According to r²SCAN, GaSc3N4 (space group C2/m) has an average volume per atom of 10.9 Å³ per atom.
At the GGA-PBEsol level, Co3IrNi (space group Cm) shows a DOS within ~0.4 eV of E<sub>F</sub> of 1.411 states/eV per atom, a spin polarization ratio near the Fermi energy of -16.58 %, a G<sub>VRH</sub> of 120.5 GPa, a VRH Young's modulus of 308.6 GPa, a highest zone-center phonon frequency of the computed cell of 254.2 cm⁻¹ and a maximum spin magnetic moment on a single atom of 1.521 μB.
According to r2SCAN+SOC, cubic NiPd<sub>2</sub>Sn (space group No. 225) (cell parameters taken from Pd<sub>2</sub>AgSn) has a DOS within ~0.2 eV of E<sub>F</sub> of 0.783 states/eV per atom, a maximum spin magnetic moment on a single atom of 0.533 μB and a largest single-atom μ<sub>orb</sub> (magnitude) of 0.083 μB.
At the DFT-LDA level, TaGe2 (space group I4/mmm) shows an average volume per atom of 15.5 Å³ per atom. Experimentally, TaGe2 (P6222) has a volume of 15.79 Å³/atom (diffraction).